First-principles data

With HSE06+D3, we obtain for IrSeF in P3m1, trigonal (constrained to the IrSF lattice) a bulk modulus of 74 GPa.
With PBEsol, we obtain for ordered GaP$_{0.5}$Sb$_{0.5}$ in Pmc2$_{1}$, orthorhombic a computed smallest direct gap of 0.151 eV.
With PBEsol, we obtain for perovskite cadmium titanate in Pnma, orthorhombic a computed smallest direct gap of 2.191 eV. Experiment gives CdTiO3 (Pnma) a band gap of 2.8 eV (powder, diffuse reflectance).
With r2SCAN, we obtain for Ti9Cd3CN2 in P-3m1 a density of 6.103 g/cm³, a mean distance to the nearest neighbour of 2.263 Å, a lattice constant a of 5.921 Å, a lattice constant c of 7.243 Å and a mean distance from the Cd site to its 12 nearest neighbours of 2.959 Å.
With PBEsol, we obtain for SnPb$_{5}$SeTe$_{5}$ in Cm, monoclinic an energy of formation of -0.38 eV/atom.
Calculations on Ru$_{4}$Co$_{5}$ in I4/mmm, tetragonal with PBEsol yield a bulk modulus of 294 GPa.
With GW (G₀W₀@r²SCAN), we obtain for BaSnF6 in Fm-3m a computed smallest direct gap of 10.44 eV.
Calculations on Li$_{6}$LaSc in P4/mmm, tetragonal with PET-OMAD-S (machine-learned potential) (remark: doubtful: it relaxed to a cell whose proportions differ from the given one's by over 8%) yield a lowest optical phonon at the zone centre (negative if imaginary) of -33.28 cm⁻¹.
With r²SCAN+D3(BJ), we obtain for Rb2SiH6 in Fm-3m a hole mass (harmonic mean over directions) of 1.440 m_e.
With SevenNet-l3i5 (machine-learned potential), we obtain for MgPb$_{3}$S$_{2}$Se$_{2}$ in R$\bar{3}$m, rhombohedral (remark: without LO-TO splitting) a top optical phonon of 242 cm-1.
With PBEsol, we obtain for BeMg$_{2}$Te$_{3}$ in Cmc2$_{1}$, orthorhombic an energy of formation of -0.64 eV/atom.
Calculations on SrPd$_{2}$GaP in I4mm, tetragonal with SevenNet-l3i5 (machine-learned potential) yield a shear modulus (Hill average) of 28.41 GPa, a Young's modulus (Hill average) of 76.35 GPa, an elastic constant C11 of 124.0 GPa, an elastic constant C12 of 41.65 GPa, an elastic constant C13 of 71.68 GPa and an elastic constant C33 of 121.2 GPa.
Calculations on KHgCl$_{3}$ in Pm$\bar{3}$m, cubic with HSE12s yield a shear modulus (Hill average) of 10.75 GPa, a Young's modulus (Hill average) of 29.15 GPa, an elastic constant C11 of 55.27 GPa, an elastic constant C12 of 23.13 GPa, an elastic constant C44 of 8.17 GPa and a Poisson's ratio (Hill average) of 0.356.
With PBEsol, we obtain for Mg$_{2}$RuH$_{6}$ in Fm$\bar{3}$m, cubic (external pressure of 12 GPa) a mean electron mass of 0.69 m_e.
Calculations on 36H-silicon carbide in P3m1, trigonal (biaxially strained by -2.25% in the (0001) plane) with SG4 yield a mean electron mass of 0.52 m_e. Measurements on unstrained SiC (alpha, wurtzite, P63mc) find an electron mass of 0.6 m_e (300 K).
Calculations on V2Cu3Pd3 in Fmmm with optB88-vdW yield a net moment of 0.66 μB/atom.
With PBEsol, we obtain for CrN$_{2}$ (chromium dinitride) in P$\bar{6}$m2, hexagonal an elastic constant C13 of 163.6 GPa, an elastic constant C33 of 1229 GPa, an elastic constant C44 of 265.0 GPa, a Poisson's ratio (Hill average) of 0.206, a longitudinal speed of sound in a polycrystal of 10.98 km/s and a transverse speed of sound in a polycrystal of 6.679 km/s.
With HSE06, we obtain for monoclinic Y4SnSbS2 in P2/m, monoclinic (ε_biax = -2.4% in the (010) plane, all other strains zero) a computed band gap of 0.00 eV.
With HSE06+BSE, we obtain for GeGaF5 in C2/c a binding energy of the lowest direct exciton of 1.255 eV, an energy of the lowest bright exciton of 4.404 eV, an onset of strong absorption (10 per μm) of 4.232 eV, a reflectance at 589 nm of 8.124 % and a refractive index at 589 nm of 1.797.
With HSE06, we obtain for BeZnSiGeAs$_{4}$ in P1, triclinic an energy relative to the I-4 order of -3.144 meV/atom.
Calculations on VPtGa in P63/mmc with rMS-RPBEl (remark: not the ground state; doubtful) yield a volume of 14.3 Å³/atom.
With LDA, we obtain for BaCdAsF in P4/nmm, tetragonal (uniaxial strain ε = -0.75% along [001]) a hole mass (harmonic mean over directions) of 0.340 m_e, an energy relative to the unstrained cell of 0.169 meV/atom and a uniaxial stress, positive in tension of -0.336 GPa.
Calculations on CuAgAl$_{2}$S$_{2}$Te$_{2}$ in C2, monoclinic (P1 ordering, 50% unlike pairs) with AM05 yield a computed band gap of 1.08 eV.
With PBEsol, we obtain for CdMnAu2 in Fm-3m a net moment of 1.03 μB/atom.